Computed values

monoclinic La2TaAsO8 [Cm], (001) in-plane biaxial strain of -1% / DFT-PBEsol / longest distance from O to its first shell of neighbours: 1.983 Å / strain normal to the (001) plane: 1.342 %
tetragonal Au [I4/mmm] / DFT (LDA) / density of states within about 0.4 eV of the Fermi level: 0.296 states/eV per atom
rhombohedral PbCdSeTe [R3m] / DFT-PBEsol (remark: without LO-TO splitting) / highest zone-center phonon: 131 cm⁻¹
tetragonal Ba2ZrS4 [I4/mmm], (001) in-plane biaxial strain of +0.5% / HSE06@PBE / calculated band gap: 1.63 eV
Ti2SSe3, two-dimensional (2D) nanosheet, uniaxial strain εyy = -0.75%, y in-plane and ⊥ shortest lattice vector / DFT (LDA) (remark: doubtful) / density of states within about 0.2 eV of the Fermi level: 0.270 states/eV per atom
orthorhombic GaInAsSb [Pmm2], -1% axial strain in the [010] direction / PET-OMat-S (machine-learned potential) / energy relative to the unstrained cell: 0.676 meV/atom / uniaxial stress, positive in tension: -0.721 GPa
cubic HInO2 [Pa-3] / PET-OMat-S+D3(BJ) (machine-learned potential) / volume: 9.6 Å³ per atom; vs experimental value: HInO2 (Pmn21): volume = 9.80 Å³/atom (diffraction)
Ta2Nb4C3 [P-3m1] / DFT-PBEsol (remark: doubtful) / density of states within about 0.2 eV of the Fermi level: 0.340 states/eV per atom